Simulation summary

At the PBEsol+U level, NiFeSb (space group R3m) shows a highest spin magnetic moment among all atomic sites of 3.318 μ_B.
According to PBE+D2, a nanosheet of NiClBr (space group R3m) (layer count 1) has a highest spin magnetic moment among all atomic sites of 1.434 μ_B.
According to HSE, the (010) surface of MgMnS2 (space group Cm) (3.6 Å film) (remark: not the ground state) has a highest spin magnetic moment among all atomic sites of 4.447 μ_B.
According to r²SCAN, CrBr3 (space group R-3) has a highest spin magnetic moment among all atomic sites of 3.045 μ_B. Experimentally, it has an ordered moment of 2.83 μB (rhombohedral BiI3 type, for Cr, polarized neutron diffraction).
According to GGA-PBE, a nanosheet of chromium(III) chloride has a highest spin magnetic moment among all atomic sites of 3.096 μ_B.
According to HSE, TiVO4 (space group Pmn21) has a highest spin magnetic moment among all atomic sites of 0.817 μ_B.
According to GGA-PBEsol, KGdO2 (space group R-3m) has a highest spin magnetic moment among all atomic sites of 6.772 μ_B.
At the WC level, La3VO6 (space group P-62m) shows a highest spin magnetic moment among all atomic sites of 1.686 μ_B.
According to GGA-PBEsol, a TaVN2(11-20) slab (space group P-6m2) (7.1 Å thick) (remark: doubtful) has a highest spin magnetic moment among all atomic sites of 0.694 μ_B.
At the GGA-PBEsol level, a BaCo2As2(101) slab (space group I4/mmm) (3.7 Å thick) (remark: doubtful) shows a highest spin magnetic moment among all atomic sites of 0.792 μ_B.
At the GGA-PBEsol level, neutral antisite Co on the Si sublattice (CoSi) in fluorite-type cobalt disilicide (space group Fm-3m) (24-atom host supercell) (remark: doubtful) shows a highest spin magnetic moment among all atomic sites of 0.699 μ_B.
At the GGA-PBEsol level, delafossite silver chromite (remark: not the ground state) shows a highest spin magnetic moment among all atomic sites of 2.415 μ_B.
According to GGA-PBEsol, manganese aluminate spinel has a highest spin magnetic moment among all atomic sites of 4.327 μ_B. In experiments on it, the ordered moment is 3.58 μB (spinel, for Mn, 4.2 K, tetrahedral site, inversion 0.042, not corrected for inversion, neutron diffraction).
At the RPBE level, Suzuki-type Na6MnCl8 shows a highest spin magnetic moment among all atomic sites of 4.375 μ_B.
At the r²SCAN level, O-site N (NO) (3-fold site) in polar orthorhombic zirconium dioxide (1 out of 16) (remark: doubtful: two programs disagree under PBEsol) shows a highest spin magnetic moment among all atomic sites of 0.649 μ_B.
According to GGA-PBE, the (010) surface of La2FeO2S2 (space group C2/m) (5.8 Å film) has a highest spin magnetic moment among all atomic sites of 3.444 μ_B.